- BN in Fmm2, sheet, 4 layers: rev-vdW-DF2 E$_{vac}$ − E$_{CBM}$ 2.22 eV; vs observed: BN (cubic, F-43m): electron affinity = -0.3 eV
- (110) zinc-blende aluminum phosphide surface in F$\bar{4}$3m, no. 216, 9.7-Å-thick slab: PBE E$_{vac}$ − E$_{CBM}$ 4.73 eV
- (11$\bar{2}$0) SnGe$_2$SSe$_2$ surface in P3m1, no. 156, 4.0-Å-thick slab: r²SCAN+rVV10 E$_{vac}$ − E$_{CBM}$ 3.79 eV
- (010) ordered In$_{0.4}$Ga$_{0.4}$Al$_{0.2}$As surface in Cm, no. 8, 6.2-Å-thick slab: SCAN E$_{vac}$ − E$_{CBM}$ 4.70 eV
- (11$\bar{2}$0) ordered CdS$_{0.5}$Se$_{0.5}$ surface in P3m1, no. 156, 8.6-Å-thick slab: PBE E$_{vac}$ − E$_{CBM}$ 4.30 eV
- (11$\bar{2}$0) Cd$_3$S$_2$Se surface in P3m1, no. 156, 4.3-Å-thick slab: HSE06 E$_{vac}$ − E$_{CBM}$ 3.54 eV
- (11$\bar{2}$0) SrZn$_2$As$_2$ surface in P$\bar{3}$m1, no. 164, 8.5-Å-thick slab: HSE06 E$_{vac}$ − E$_{CBM}$ 2.79 eV
- (100) KAgSb$_2$S$_4$ surface in C2, no. 5, 6.8-Å-thick slab: PBE+D4 E$_{vac}$ − E$_{CBM}$ 3.17 eV
- (100) Hg$_2$MgS$_2$Se surface in I$\bar{4}$m2, no. 119, 4.2-Å-thick slab: PW91 E$_{vac}$ − E$_{CBM}$ 4.11 eV
- Cd3SSeTe(010) surface in Imm2, 6.6 Å thin film: PBEsol E$_{vac}$ − E$_{CBM}$ 4.23 eV
- (100) ordered Sn$_{0.5}$Si$_{0.5}$ surface in Pmma, no. 51, H-passivated thin film, t = 10.5 Å: PBE E$_{vac}$ − E$_{CBM}$ 3.68 eV
- (001) rock-salt calcium selenide surface in Fm$\bar{3}$m, no. 225, 5.9-Å-thick slab: HSE06@PBE E$_{vac}$ − E$_{CBM}$ 1.83 eV; vs observed: CaSe (Fm-3m): electron affinity = 2.32 eV (temperature dependence of conductivity and thermionic emission)
- 1T-tin diselenide, nanosheet, 3 ML: PBE+D3(BJ) E$_{vac}$ − E$_{CBM}$ 5.26 eV; vs observed: SnSe2 (P-3m1): electron affinity = 5.18 eV (n-type)
- GeSb$_2$Se$_2$Te$_2$, neutral Ge vacancy (V$_\text{Ge}$) in a sheet, 28-atom supercell: rVV10 (remark: doubtful) E$_{vac}$ − E$_{CBM}$ 5.20 eV
- InAl2P3 in P3m1, (11-20) surface, 6.0 Å film: PBE E$_{vac}$ − E$_{CBM}$ 4.88 eV
- (001) scheelite-type NaO$_4$I surface in I4$_1$/a, no. 88, 11.4-Å-thick slab: LDA E$_{vac}$ − E$_{CBM}$ 6.52 eV
- ordered Bi$_3$SbSe$_{3.5}$S$_{2.5}$, nanosheet: PBEsol+D3(BJ) (remark: doubtful) E$_{vac}$ − E$_{CBM}$ 5.34 eV
- GeSiO4 in Cmmm, (010) surface, 15.3 Å film: HSE06@PBE E$_{vac}$ − E$_{CBM}$ 4.87 eV
- (010) ordered Mg$_{0.25}$Cd$_{0.75}$S$_{0.5}$Se$_{0.5}$ surface in Cm, no. 8, 4.2-Å-thick slab: PBEsol+D3 E$_{vac}$ − E$_{CBM}$ 3.63 eV
- antifluorite Li2S in Fm-3m, (110) surface, 8.1 Å film: PBE E$_{vac}$ − E$_{CBM}$ 1.80 eV
- (11$\bar{2}$0) CdSnSb$_2$ surface in P3m1, no. 156, 4.6-Å-thick slab: PBEsol E$_{vac}$ − E$_{CBM}$ 4.11 eV
- GaAl$_2$As$_3$, slab cut parallel to the (100) plane, approximately 10 Å thick, {110} in cubic notation: HSE06@PBE E$_{vac}$ − E$_{CBM}$ 4.10 eV
- (11$\bar{2}$0) B$_2$NP surface in P3m1, no. 156, 8.7-Å-thick slab: WC E$_{vac}$ − E$_{CBM}$ 3.94 eV
- RbO3Br in R3m, (11-20) surface, 6.1 Å film: PBE0@PBE E$_{vac}$ − E$_{CBM}$ 1.24 eV
- (100) YSc$_2$InN$_4$ surface in I$\bar{4}$m2, no. 119, 11.6-Å-thick slab: PBEsol E$_{vac}$ − E$_{CBM}$ 2.79 eV
- quartz (silica) in P3$_2$21, no. 154, (0001) face, 5.5-Å-thick slab: PBE E$_{vac}$ − E$_{CBM}$ 4.82 eV; vs observed: SiO2 (phase not stated): electron affinity = 0.9 eV
- (001) lanthanum niobate surface in I4$_1$/a, no. 88, 11.7-Å-thick slab: PBE E$_{vac}$ − E$_{CBM}$ 3.01 eV
- W2MoS3Se3 in Cm, sheet, 1 layer: optB86b-vdW (remark: doubtful) E$_{vac}$ − E$_{CBM}$ 4.00 eV
- (010) ordered In$_{0.75}$Al$_{0.25}$P surface in Cm, no. 8, 4.1-Å-thick slab: PBE E$_{vac}$ − E$_{CBM}$ 3.61 eV
- (11$\bar{2}$0) ordered Sc$_{0.25}$In$_{0.25}$Al$_{0.5}$N surface in R$\bar{3}$m, no. 166, 6.2-Å-thick slab: PBE E$_{vac}$ − E$_{CBM}$ 4.37 eV
- H4MgMnO4, sheet: r²SCAN (remark: not the ground state) E$_{vac}$ − E$_{CBM}$ 0.98 eV
- (11$\bar{2}$0) NbSiC$_2$ surface in R3m, no. 160, 6.4-Å-thick slab: PBEsol E$_{vac}$ − E$_{CBM}$ 4.11 eV